Fe2O(PO4) [I4_1md], transition: Néel by r²SCAN+U fit to orders → mean-field Néel temperature by the fit to orders 878 K, Curie-Weiss temperature by the fit to orders 505 K, magnon bandwidth by the fit to orders 217 meV, magnon speed by the fit to orders 10.2 km/s
BiMnO(AsO4) [P-1] by PBEsol+DMFT at 600 K → magnetic ions' share of the states at the poorer edge of the gap by DMFT, taken as 0 if there is no gap or a wide band sets it 0.0 %, mean lasting moment of the Mn atoms by DMFT 4.9 μB
CuCrSnSe4 [Imma] by r²SCAN+rVV10 → theoretical least direct gap 0.05 eV; vs lab value: CuCrSnSe4 (cubic, Fd-3m): band gap = 0.5 eV
Cs2La3YCl14 [P2_1/m] by r²SCAN+rVV10 → energy of formation -2.74 eV/atom
SnICl [Pnma] by optB86b-vdW → energy of formation -0.88 eV/atom
pseudobrookite magnesium dititanate by r²SCAN → density 3.66 g/cm³, energy above competing phases -2 meV/atom, cohesive energy 6.44 eV/atom; vs lab value: density = 3.66 g/cm³
ScGaTe3 [P3m1] by r²SCAN+D4 → energy of formation -0.91 eV/atom
NbMoN [P4/nmm] by PBE → net moment 0.00 μB/atom
CaCu2TeBr2 [C2/m] by HSEsol → volume 26.8 Å³/atom
VNiSn [P6_3/mmc] by r²SCAN → volume 15.3 Å³/atom
Ca5Pd3Sb2 [R-3m] by PBEsol → net moment 0.00 μB/atom
Li6Cu2ZnO6 [C2/m] by r²SCAN → volume 9.8 Å³/atom
CH2PN [Cm] by r²SCAN+D4 → volume 16.6 Å³/atom
Y2InAs [Cmcm], compare: mixture by RPBE → volume in RPBE 27.39 Å³ per atom, formation energy in RPBE -0.952 eV per atom
antimony trichloride difluoride (SbCl3F2) [P6_3/mmc] by r²SCAN+D4 → net moment 0.00 μB/atom
LaBiO2Cl2 [P2_1/m] by r²SCANh → energy of formation -2.49 eV/atom
Ag3Ti2F14 [C2/m] by r²SCAN+U → energy of formation -2.49 eV/atom
Ra2AcTaO6 [Fm-3m] by r²SCANh → net moment 0.00 μB/atom
NaZn(SO4)F [C2/c] by HSE06 → energy of formation -1.87 eV/atom
K2Mn3FeSb4 [Cmme] by r²SCAN → theoretical band gap 0.00 eV
Ac2MnReO6 [Fm-3m] by r²SCAN+U → theoretical band gap 1.16 eV
ZrSnSe3 [R-3] by HSE06+D3 → theoretical least direct gap 1.03 eV, density 5.61 g/cm³; vs lab value: ZrSnSe3 (orthorhombic needle-like phase, Pnma): band gap = 1.0 eV (single crystal, 300 K, spectroscopic ellipsometry)
YPaO4 [I4_1/amd] by r²SCAN → net moment 0.00 μB/atom
full-Heusler Co2HfSi by r²SCAN+rVV10 → volume 12.9 Å³/atom
NaTl2MnF6 [I4/mmm] by r²SCAN+U → volume 15.1 Å³/atom
Gd2CF2 [P-3m1] by r²SCAN → volume 15.4 Å³/atom
Ruddlesden-Popper Sr3Mo2O7 [I4/mmm] by a learned potential, on slabs that it relaxed and DFT didn't → mean surface energy of the equilibrium shape, from slabs that a learned potential relaxed and DFT didn't 1.26 J/m², share of the equilibrium shape on its main form of face, from slabs that a learned potential relaxed and DFT didn't 39 %, flatness of the equilibrium shape, from slabs that a learned potential relaxed and DFT didn't 1.29, elongation of the equilibrium shape, from slabs that a learned potential relaxed and DFT didn't 1, sphericity of the equilibrium shape, from slabs that a learned potential relaxed and DFT didn't 0.89
epsilon-lutetium sulfide by HSE06 → theoretical band gap 3.53 eV; vs lab value: band gap = 3.2 eV
CsZnAlSb2 [I-4m2] by r²SCAN → energy of formation -0.43 eV/atom
NiCrO3 [P-1] by r²SCAN+U → theoretical band gap 0.70 eV
Na4P2S6 [C2/m] by HSE06 → theoretical band gap 3.85 eV
LiTl2O2F3 [P-3m1] by r²SCAN → density 5.72 g/cm³, energy above competing phases 292 meV/atom, cohesive energy 3.31 eV/atom